Simulation summary

Q: What does GGA-PBEsol give for tetragonal SrTl [P4/mmm] (+2.4% biaxial strain in the (001) plane)?
A: The density of states within about 0.4 eV of the Fermi level is 0.583 states/eV per atom.

Task: estimate the HSEsol result for the (001) surface of low cristobalite (SiO2) (slab thickness = 6.9 Å).
Answer: electron affinity 3.78 eV
In experiments on SiO2 (phase not stated), the electron affinity is 0.9 eV.

Q: What does DFT-LDA give for the (10-10) surface of rhombohedral MnNiS2 [R-3m] (slab thickness = 5.8 Å) (remark: doubtful)?
A: The density of states within about 0.2 eV of the Fermi level is 0.597 states/eV per atom, the spin polarisation near the Fermi level is 11.96 % and the largest spin moment on one atom is 2.710 μB.

Q: What does DFT-LDA give for the (10-10) surface of trigonal Ba2TiNbS6 [P-3m1] (slab thickness = 5.8 Å)?
A: The surface energy is 0.40 J/m2.

Q: What does GGA-PBEsol give for ScAlN2 [C2/m]?
A: The computed band gap is 0.68 eV.

Q: What does GGA-PBEsol give for orthorhombic Ga2Al2AsP3 [Fmm2]?
A: The highest zone-centre vibration of the computed cell is 431.8 cm⁻¹ and the energy of mixing from GaAlP2 and GaAlAs2 in the P-4m2 structure is 3.675 meV/atom.

Q: What does GGA-PBEsol give for a neutral As antisite on the Al site (AsAl) (next to 3 As and 1 Sb) in monoclinic Al5PAs2Sb2 [Cm] (30-site supercell, all Δμ = 0 relative to the elemental phases) (remark: doubtful: it includes the strain energy of another functional's geometry)?
A: The formation energy is 1.85 eV.

Task: estimate the GGA-PBE result for the (110) surface of chalcopyrite-type ZnSnSb2 (slab thickness = 8.8 Å).
Answer: ionization potential 4.45 eV

Q: What does r2SCAN meta-GGA give for tetragonal BaS3 [P-421m]?
A: The volume is 25.1 Å³/atom.
In the lab, BaS3 (P21212) shows a volume of 24.16 Å³/atom (diffraction).

Q: What does r2SCAN meta-GGA give for Ta on the Ti site (TaTi) in rhombohedral CrTiN2 [R-3m] (1 of 7 replaced)?
A: The substitution energy is 1.77 eV.

Task: estimate the DFT-LDA result for the (100) surface of tetragonal YCuCoP2 [I-4m2] (slab thickness = 5.8 Å).
Answer: work function 4.46 eV

Task: estimate the GGA-PBEsol result for the (010) surface of ZrTiSi4 [Amm2] (7.2 Å film).
Answer: work function 4.40 eV

Q: What does PBE+D3(BJ) give for BiSbSTe2 [R3m]?
A: The lattice constant a is 4.197 Å, the lattice constant c is 28.82 Å, the density is 7.003 g/cm³, the mean distance to the nearest neighbour is 2.927 Å and the mean spacing of the layers is 9.606 Å.

Task: estimate the GGA-PBEsol result for the (100) surface of tetragonal Pt2Si (slab thickness = 7.9 Å).
Answer: mean distance to the nearest neighbour 2.430 Å, distance between the film's outermost nuclei 5.991 Å and shortest distance between two atoms 2.406 Å

Task: estimate the PBE+D3(BJ) result for a 2D slab of monoclinic Sb4SSe2Te3 [Cm] (1-layer).
Answer: formation energy -0.14 eV/atom

Q: What does HSE06@PBE give for monoclinic ordered Sn0.5Ge0.5O2 [P21/c]?
A: The computed smallest direct gap is 2.848 eV.

Q: What does PET-MAD-S 1.6 (machine-learned potential) give for orthorhombic TiNbO4 [Cmmm]?
A: The volume is 11.1 Å³/atom.

Q: What does GGA-PBEsol give for tetragonal ScSi2TaO8 [I-4m2] (remark: doubtful: it includes the strain energy of another functional's geometry)?
A: The formation energy is -3.05 eV/atom.

Q: What does GGA-PBEsol give for the (11-20) surface of NbWC [P3m1] (6.2 Å film)?
A: The surface energy is 3.66 J/m2.

Task: estimate the PBE+D3(BJ) result for a sheet of TiSSe [P3m1] (3 layers) (remark: doubtful).
Answer: work function 5.52 eV

Task: estimate the PET-OMAD-S (machine-learned potential) result for a 2D slab of orthorhombic ordered Sn0.5Ge0.5S [Pmc21] (1-layer) (remark: doubtful: it includes the strain energy of another functional's geometry).
Answer: formation energy -0.30 eV/atom

Q: What does GGA-PBE give for a 2D slab of monoclinic ordered NiCl1.5Br0.5 [C2/m] (2-layer-thick film)?
A: The magnetic moment is 0.67 μB/atom.

Task: estimate the MACE-MPA-0 (machine-learned potential) result for Al on the Cd site (AlCd) (next to 1 S and 3 Se) in trigonal CdZnSSe [P3m1] (1 of 8 replaced).
Answer: substitution energy -0.62 eV

Q: What does GGA-PBEsol give for Cl substituting for O in AgAlO2 [P63/mmc] (1 in 16)?
A: The lattice constant a is 2.897 Å, the lattice constant c is 12.69 Å, the mean distance from the doped site to its 4 nearest neighbours is 2.324 Å and the change in volume per atom is 5.241 %.

Task: estimate the rSCAN result for β-quartz GeO2 [P6222] (remark: doubtful: it includes the strain energy of another functional's geometry).
Answer: formation energy -1.66 eV/atom
When GeO2 (phase not stated) is measured, the formation enthalpy is -580 kJ/mol (298 K).

Task: estimate the DFT-LDA result for the (100) surface of lautite (CuAsS) (slab thickness = 5.6 Å) (remark: doubtful: it includes the strain energy of another functional's geometry).
Answer: surface energy 0.67 J/m2

Q: What does PET-OMat-S (machine-learned potential) give for the (110) surface of VMoNi4 [C2/m] (4.9 Å film)?
A: The surface energy is 2.82 J/m2.

Q: What does optB88-vdW give for a neutral vacant Nb site (VNb) in A15 Nb3Al [Pm-3n] (32-atom host supercell, Al-rich regime) (remark: doubtful: it includes the strain energy of another functional's geometry)?
A: The formation energy is 1.68 eV.

Q: What does HSE06 hybrid DFT give for a (11-20) slab of ordered In0.5Al0.5N (about 8 Å thick, orientation given in the ordered crystal's axes, with yttrium in place of the outermost indium)?
A: The computed smallest direct gap is 2.410 eV.

Task: estimate the GGA-PBE result for Pb on the Al site (PbAl) in trigonal Ga2AlPSb2 [P3m1] (1 of 4 replaced).
Answer: density of states within about 0.4 eV of the Fermi level 0.120 states/eV per atom

Q: What does r2SCAN+D3(BJ)-ATM give for tetragonal KNa2AsO4 [I-42m] (remark: doubtful: it includes the strain energy of another functional's geometry)?
A: The formation energy is -1.92 eV/atom.

Task: estimate the GGA-PBE result for a neutral Mg interstitial in h-MgO [P63/mmc] (32-atom cell, Mg-rich).
Answer: formation energy 5.96 eV